- KLiTe (P4/nmm, tetragonal), Ni_Li defect, under +1.5% of biaxial strain in the (001) plane, 1 in 8: HSE06 hybrid DFT (remark: doubtful) theoretical maximum gap around the Fermi energy 2.459 eV
- Cd3MgS2Se2 (Cmm2), neutral Cd interstitial, 32-atom cell: HSE06@PBE theoretical maximum gap around the Fermi energy 1.323 eV, theoretical HOMO-LUMO energy gap ΔEHL 1.144 eV
- Ga4Se3S (P3m1, trigonal), neutral V_Ga defect (site 4 of 4), 32-atom cell: DFT-LDA (remark: doubtful: the moment doesn't fit the electron count, so bands are partly filled on this k-mesh) theoretical maximum gap around the Fermi energy 0.581 eV, theoretical HOMO-LUMO energy gap ΔEHL 0.000 eV
- InGa4AlP6 (R3), Pb substituting for Ga (site 1 of 2), 1 in 8: r2SCAN meta-GGA (remark: doubtful) theoretical maximum gap around the Fermi energy 0.850 eV
- InGa7Se8 (P3m1, trigonal): HSE06@PBE theoretical maximum gap around the Fermi energy 1.335 eV, theoretical HOMO-LUMO energy gap ΔEHL 1.335 eV
- Al2O3 (R3m), neutral O vacancy (site 1 of 3), 35-atom cell: HSE06@PBE theoretical maximum gap around the Fermi energy 4.609 eV, theoretical HOMO-LUMO energy gap ΔEHL 4.609 eV [experimental value: undoped Al2O3 (α, R-3c): band gap 8.8 eV (300 K)]
- Cd3Be2S5 (Cm), Br substituting for S (site 5 of 5), 1 in 15: DFT (PBE) theoretical maximum gap around the Fermi energy 1.276 eV, theoretical HOMO-LUMO energy gap ΔEHL 0.000 eV
- Sc3InGa2N6 (Cm, monoclinic), neutral In_Sc defect (site 2 of 3), 24-atom cell: PBEsol0 theoretical maximum gap around the Fermi energy 3.696 eV, theoretical HOMO-LUMO energy gap ΔEHL 3.696 eV
- Al5GaNP2As3 (Cm, monoclinic), neutral Ga_i defect, 36-atom cell: r2SCAN meta-GGA theoretical maximum gap around the Fermi energy 0.358 eV, theoretical HOMO-LUMO energy gap ΔEHL 0.000 eV
- MgZnSnGeO6 (R3), In substituting for Mg, 1 in 4: PW91 theoretical maximum gap around the Fermi energy 1.974 eV, theoretical HOMO-LUMO energy gap ΔEHL 0.000 eV
- In2SbAs (P-4m2, tetragonal), under +2% of biaxial strain in the (001) plane: HSEsol (remark: doubtful: the step to a band edge, which was taken from another method's bands, may not hold here) theoretical maximum gap around the Fermi energy 0.286 eV, theoretical HOMO-LUMO energy gap ΔEHL 0.286 eV [experimental value: InAs0.50Sb0.50 (alloy, zinc blende, F-43m): band gap 0.11 eV (film, 5 K, magneto-infrared transmission)]
- luzonite-type In3GaAs4 (P-43m, cubic), neutral V_As defect, 32-atom cell: DFT (PBE) theoretical maximum gap around the Fermi energy 0.591 eV, theoretical HOMO-LUMO energy gap ΔEHL 0.000 eV [experimental value: undoped In3GaAs4 (alloy, F-43m): band gap 0.57 eV (13 K, photoluminescence)]